Simulation summary

Crystal; Symmetry; System; Method; Remark; Bulk modulus [GPa]; expt.
In2GaAlO6; R3; -; SevenNet-0 (machine-learned potential); -; 156; -
Ca2ZrSnO6; Pmm2; -; rigid-ion Morse (force field); -; 150; -
Al4SbAs3; P-43m; -; MACE-MPA-0 (machine-learned potential); -; 70; -
YAuS2O8; Amm2; -; MACE-MPA-0 (machine-learned potential); -; 37; -
HfTi3Si8; Amm2; -; PET-OMat-S (machine-learned potential); -; 128; -
AuAgSb; P4/nmm; -; MACE-MPA-0 (machine-learned potential); -; 67; -
Bi4Sb2Te9; C2/m; -; PET-OMat-S+D3(BJ) (machine-learned potential); -; 37; -
Ga8P5As3; Pm; -; GFN1-xTB (tight binding); -; 65; -
In2Ga2As3Sb; Cm; -; SevenNet-l3i5 (machine-learned potential); -; 48; -
layered hexagonal scandium nitride; -; -; GGA-PBEsol; -; 171; ScN (Fm-3m): bulk modulus 221 GPa (powder, synchrotron XRD in a diamond anvil cell to 53.9 GPa)
HfZr3N4; Pm-3m; on the lattice of HfTi3N4; r²SCAN; -; 515; -
GaAlAsSb; C2/m; -; PET-OMAD-S (machine-learned potential); -; 69; -
CdZnSe2; R3m; -; GGA-PBEsol; -; 57; -
InBSb2; R3m; -; SevenNet-l3i5 (machine-learned potential); -; 44; -
rock-salt strontium telluride; -; -; r²SCAN; -; 35; bulk modulus 40 GPa (powder, high-pressure X-ray diffraction)
Fe3Ni2; Fmmm; -; PET-OMat-S (machine-learned potential); -; 164; Fe0.60Ni0.40 (alloy, Fm-3m): bulk modulus 129 GPa (paramagnetic-state modulus)
CoIrGeSi; Pmm2; -; PET-OMat-S (machine-learned potential); -; 183; -
Ag2CoSn; Pmm2; -; MACE-MPA-0 (machine-learned potential); -; 92; -
CuBrI; P-4m2; -; LDA; -; 30; -
Sn2SSe3; C2; -; PET-OMat-S (machine-learned potential); doubtful: it relaxed to a cell whose proportions differ from the given one's by over 8%; 9; -
In2PSb; P4/mmm; -; SevenNet-0 (machine-learned potential); -; 62; -
LaLuAl2O6; Fm-3m; -; GGA-PBEsol; -; 214; -
ZrCoNiSi2; I-4m2; -; PET-OMat-S (machine-learned potential); -; 167; -
Mg2GaVP4; I-4; -; PET-OMAD-S (machine-learned potential); -; 68; -